| formula | space group | case | functional | remark | mean atomic volume [Å^3/atom] | lab value |
|---|---|---|---|---|---|---|
| Ti₀.₂₅₉Hf₀.₇₄₁Se₂ | P3̄m1 | random alloy | r²SCAN+rVV10 | - | 24.4 | - |
| TlAgGeBr₄ | P2₁/m | - | r²SCAN+rVV10 | - | 29.8 | - |
| Ti₄GeN₂ | Cmcm | - | r²SCAN | - | 12.3 | - |
| CdSi₀.₇₅Sn₀.₂₅As₂ | I4̄2d | random alloy | r²SCAN+rVV10 | - | 24.7 | - |
| VOF3 | Cmc21 | - | r²SCAN+rVV10 | - | 12.0 | VOF3 (P21/c): volume = 13.02 Å³/atom (183 K, diffraction) |
| skutterudite Co2Ge3S3 | R-3 | - | r²SCAN | - | 16.0 | - |
| Zr₇O₈N₄ | P1̄ | - | r²SCAN | - | 12.3 | - |
| CuMnCl₄ | P2/m | - | r²SCAN+U+rVV10 | - | 21.6 | - |
| CaFe₀.₇₅Mo₀.₂₅O₃ | Pnma | random alloy | r²SCAN+U | - | 11.3 | - |
| Ta₀.₅Mo₀.₅B | Cmcm | random alloy | r²SCAN | - | 10.8 | - |
| Ca(H₂PO₄)₂·H₂O | P1̄ | - | r²SCAN+rVV10 | - | 10.2 | volume = 10.47 Å³/atom (diffraction) |
| Cu₂Zn₀.₂₅Fe₀.₇₅GeSe₄ | I4̄2m | random alloy | r²SCAN | - | 21.6 | - |
| Sr₂FePtO₆ | P2₁/c | - | r²SCAN+U | - | 12.2 | - |
| Fe₀.₁₂₅Cd₀.₈₇₅Se | P6₃mc | random alloy | r²SCAN+rVV10 | - | 27.6 | - |
| HfSSe | P-3m1 | random alloy | r²SCAN+rVV10 | - | 23.9 | - |
| Fe₂Te | P3̄m1 | - | r²SCAN+rVV10 | - | 19.0 | - |
| YZnPO | R3̄m | - | r²SCAN | - | 16.4 | - |
| BaSr2GaO4F | I4/mcm | - | r²SCAN | - | 15.1 | - |
| Ag₀.₇₅Cu₂.₂₅AsS₄ | Pmn2₁ | random alloy | r²SCAN | - | 19.1 | - |
| Ni₀.₇₅Ru₀.₂₅Si | P2₁3 | random alloy | r²SCAN | Its Ni was calculated without spin, though such an ion may have a moment. In our three tests the state with spin was the lower, so these values may be a wrong state's | 11.6 | - |
| TlCaSCl | R3m | - | r²SCAN+rVV10 | - | 27.5 | - |
| NbS₀.₅N₀.₅ | P6̄m2 | random alloy | r²SCAN | - | 13.3 | - |
| AgCdAlTe₃ | Cm | - | r²SCAN+rVV10 | - | 31.7 | - |
| TiSe₀.₀₆₂O₁.₉₃₈ | Pbca | random alloy | r²SCAN | - | 11.1 | - |